Formula	Space group	System	experiment	Method	Remark	Result
rhombohedral SnGeBi₂Te₅	R3m, no. 160	-	-	rVV10	-	formation energy -0.2 eV/atom
cubic Pd₃Zn	Pm3̄m, no. 221	-0.75% biaxial strain in the (001) plane	-	PET-OMAD-S (machine-learned potential)	-	volume 14 Å³/atom
orthorhombic Pb₂TiSe₂S₂	Fmm2, no. 42	-	-	PET-OMat-S (machine-learned potential)	-	lowest optical phonon at the zone centre (negative if imaginary) 38.83 cm⁻¹
tetragonal Pt₂Al₃	I4/mmm, no. 139	-	-	HSEsol	-	volume 14 Å³/atom
orthorhombic Pt₅Al₃	Cmmm, no. 65	-	-	DFT-r2SCAN	-	density of states within about 0.2 eV of the Fermi level 0.292 states/eV per atom
HgTl2SnI4	C2/m	-	-	DFT-PBEsol	-	bulk modulus 17 GPa
tetragonal HfRuPdGa	I4̄m2, no. 119	-	-	PET-OMat-S (machine-learned potential)	without LO-TO splitting	highest zone-center phonon frequency 186 cm-1
orthorhombic CsRbLi₂I₄	Imm2, no. 44	+2% biaxial strain in the (100) plane	-	DSH	-	computed smallest direct gap 6.408 eV
Ta4AsP7	P1	-	-	DFT-r2SCAN	-	volume 16 Å³/atom
Sc4Ga3N7	R-3m	-	-	DFT-PBEsol	-	volume 10 Å³/atom
LiIn2SbS2	I-4m2	-	-	HSE12	-	computed band gap 0.9 eV
hexagonal Sc₃Ru₃BP₂	P6̄2m, no. 189	-	-	DFT-r2SCAN	-	formation energy -1.2 eV/atom
orthorhombic VPd	Pmma, no. 51	-	-	DFT-r2SCAN	-	density of states within about 0.2 eV of the Fermi level 1.186 states/eV per atom; mean Fermi velocity 3.002 10⁵ m/s; Drude plasma energy (mean over directions) 5.057 eV; resistivity times mean free path, ρλ (mean over directions) 7.111 10⁻¹⁶ Ω m²
VFe2	Immm	-	-	WC	doubtful	net magnetic moment 1.1 μB/atom
orthorhombic Nb₄Au	Fmmm, no. 69	-	-	AM05	-	computed band gap 0.0 eV
cubic Rb₂SeCl₆	Fm3̄m, no. 225	-	-	DFT (LDA)	-	lowest optical phonon at the zone centre (negative if imaginary) 48.68 cm⁻¹; mean electronic relative permittivity 4.095; long-wavelength refractive index (mean over directions) 2.024; birefringence (extraordinary less ordinary index) 0.000
CuSiO3	Pmma	-1.5% uniaxial strain along [010]	-	r2SCAN+D3(BJ)	not the ground state	lowest optical phonon at the zone centre (negative if imaginary) 46.60 cm⁻¹
tetragonal MgAgZn₂	P4/mmm, no. 123	-	-	SevenNet-0 (machine-learned potential)	-	lowest optical phonon at the zone centre (negative if imaginary) 73.18 cm⁻¹
tetragonal Y₃CuNi₂	P4/mmm, no. 123	-	-	MACE-MPA-0 (machine-learned potential)	-	lowest optical phonon at the zone centre (negative if imaginary) 54.09 cm⁻¹
tetragonal WPt₃	I4/mmm, no. 139	-	-	DFT (LDA)	-	density of states within about 0.2 eV of the Fermi level 0.675 states/eV per atom; mean Fermi velocity 4.334 10⁵ m/s
orthorhombic V₃TiC₄	Cmmm, no. 65	-	-	DFT-PBEsol	without LO-TO splitting	highest zone-center phonon frequency 758 cm-1
cubic CrAg₃Se₄	P4̄3m, no. 215	-	-	PET-OMat-S (machine-learned potential)	-	formation energy -0.2 eV/atom
monoclinic Rb₂HfCl₂Br₄	C2/m, no. 12	-	-	DFT-r2SCAN	-	mean distance from the Hf site to its 6 nearest neighbours 2.562 Å
tetragonal Zr₂NiIn	P4/mmm, no. 123	-	-	optB86b-vdW	-	volume 19 Å³/atom
4H-silicon carbide	-	-	SiC (R3m): volume = 10.35 Å³/atom (diffraction)	DFT (LDA)	-	volume 10 Å³/atom
BaCN2	R-3m	+1% biaxial strain in the (0001) plane	-	DFT-PBEsol	-	volume 20 Å³/atom
tetragonal Hf₃TiCN₃	P4/mmm, no. 123	on the lattice of Hf3ZrCN3	-	DFT-PBEsol	-	phonon-limited resistivity at 300 K 21 μΩ cm
hexagonal ordered Ba₀.₅Ca₀.₅O	P6₃/mmc, no. 194	-	-	DFT (LDA)	-	bulk modulus 108 GPa
TaNbRu4Pt2	I4/mmm	-	-	DFT-r2SCAN	-	density of states within about 0.2 eV of the Fermi level 0.730 states/eV per atom
rhombohedral Cd₂HgMnS₄	R3m, no. 160	-	-	TM	not the ground state; doubtful: it includes the strain energy of another functional's geometry	formation energy -0.5 eV/atom
Y2IrAuC	P4/mmm	-	-	DFT-HSE06	-	volume 19 Å³/atom
NbCoSi2	P4/nmm	-	-	DFT-HSE06	-	volume 13 Å³/atom